Experimentally, RbFeO2 (Pbca) has an ordered moment of 3.925 μB (for Fe, neutron powder diffraction).
Task: estimate the r²SCAN+U result for RbFeO2 (space group Pna21).
Answer: largest atomic magnetic moment 3.67 Bohr magnetons, spontaneous magnetization 0.00 T and E(lowest non-FM order) − E(FM) -332.6 meV per magnetic atom

Q: What does r2SCAN give for LuInN2 (space group R-3m)?
A: The density is 10.16 g/cc, the energy above the convex hull of competing phases is 93 meV atom⁻¹ and the cohesive energy is 5.07 eV/atom.

Task: estimate the r²SCAN+D4 result for N2S3O2 (space group C2/c).
Answer: formation energy from the elements -0.2 eV/atom

Q: What does r²SCAN+rVV10 give for Ta4MoCN4 (space group Amm2)?
A: The cohesive energy is 7.78 eV/atom and the D(EF) is 0.04 per eV per atom.